Computed values

MACE-MPA-0 (machine-learned potential) run on InScO3 [P63/mmc] finished: volume = 13 Å^3/atom
DFT (PBE) run on SnGeSe4 [P-421m] finished: volume = 27 Å^3/atom
DFT (PBE) run on WMoC2 [Pmm2], +0.8% uniaxial strain along [010] finished: volume = 10 Å^3/atom
MACE-MPA-0 (machine-learned potential) run on Pt2Co3Re3 [P-6m2] finished: volume = 14 Å^3/atom
PET-OMat-S (machine-learned potential) run on zinc-blende AlAs [F-43m], under biaxial strain of +1.5% in the (001) plane finished: volume = 24 Å^3/atom [lab value: unstrained AlAs (F-43m): volume 22.67 Å³/atom (diffraction)]
DFT (PBEsol) run on GaInNSb [P3m1], external pressure of 1.5 GPa finished: volume = 21 Å^3/atom
PET-OMat-S (machine-learned potential) run on AuK2SbCl6 [Fm-3m] finished: volume = 30 Å^3/atom
DFT (LDA) run on AlNi3 [Fm-3m] finished: volume = 11 Å^3/atom
DFT (PBEsol) run on auricupride (AuCu3) finished: volume = 13 Å^3/atom [lab value: volume 13.08 Å³/atom (diffraction)]
PW91 run on Sc2YInN4 [Pmm2] finished: volume = 13 Å^3/atom
PET-OMat-S+D3(BJ) (machine-learned potential) run on ordered Sn0.125Si0.875C [R3m], under biaxial strain of -1% in the (0001) plane finished: volume = 11 Å^3/atom
DFT (r2SCAN) run on RuIr [Pm-3m] (remark: doubtful) finished: volume = 15 Å^3/atom
DFT (LDA) run on In2Al2N3P [Pmm2], -1.5% uniaxial strain along [100] finished: volume = 14 Å^3/atom
DFT (PBE) run on ordered Ta0.5Nb0.5N [P-3m1], under biaxial strain of -2.4% in the (0001) plane finished: volume = 10 Å^3/atom
DFT (PBEsol) run on calcite-type SrCO3 [R-3c], +3% uniaxial strain along [1-100] finished: volume = 14 Å^3/atom [lab value: unstrained SrCO3 (Pnma): volume 12.95 Å³/atom (diffraction)]
MACE-MPA-0 (machine-learned potential) run on MoZrN2 [P-6m2], under biaxial strain of +0.5% in the (0001) plane finished: volume = 11 Å^3/atom